DFT results

GaRhMo$_3$V$_3$ (space group R3), 1 + 1 superlattice / TM / volume: 14 Å3/atom
PdLuLiSi (space group F$\bar{4}$3m) / r²SCAN / volume: 16 Å3/atom
ordered Ti$_3$Ta$_{0.5}$Nb$_{0.5}$ (space group Pmm2), 1 + 1 superlattice / r²SCAN / volume: 17 Å3/atom
BiRu$_3$Ti$_2$Sb (space group R3m), 2 + 2 superlattice / GGA-PBEsol (remark: doubtful: the gap is so narrow that the bands may be inverted) / hole conductivity effective mass (directional harmonic mean): 0.591 m_e
Ga$_2$Te$_3$ (space group I4$_1$md) / WC / volume: 34 Å3/atom
A15 V3Sn (space group Pm-3n) / GGA-PBEsol / enthalpy of formation: -0.1 eV/atom; vs measured: formation enthalpy = -66.9 kJ/mol (cubic, 298 K)
PbLiNaGeBr$_3$Cl$_3$ (space group R3), 1 + 1 superlattice / PET-OMat-S (machine-learned potential) / elastic modulus C$_{44}$: 6.38 GPa / highest zone-center phonon frequency of the computed cell: 235.6 cm-1 / ν$_H$: 0.223 / polycrystalline longitudinal sound velocity: 2.123 km/s / polycrystalline shear wave velocity: 1.267 km/s / elastic Debye temperature θ$_D$: 135.1 K
Ir$_3$Nb (space group P6$_3$/mmc) / GGA-PBEsol / volume: 15 Å3/atom; vs measured: Ir3Nb (Pm-3m): volume = 14.72 Å³/atom (diffraction)
Ag$_2$Cs$_3$I (space group P4/mmm) / MS0 (remark: doubtful: it includes the strain energy of another functional's geometry) / enthalpy of formation: -0.5 eV/atom
LaCuSi (space group P63/mmc) / MACE-MPA-0 (machine-learned potential) / enthalpy of formation: -0.6 eV/atom
TaPtSe4 (space group P-3m1), 1 + 1 superlattice / rev-vdW-DF2 / average DOS within approximately ±0.4 eV of the Fermi level: 0.348 states/eV per atom / G$_{VRH}$: 24.69 GPa / polycrystalline Young's modulus (Hill): 61.56 GPa / elastic modulus C$_{11}$: 129.1 GPa / elastic modulus C$_{12}$: 37.92 GPa / elastic modulus C$_{13}$: 19.80 GPa
Nb$_2$Hf$_2$C$_2$SeS (space group P3m1), 2 + 2 superlattice / WC (remark: doubtful: it includes the strain energy of another functional's geometry) / enthalpy of formation: -1.1 eV/atom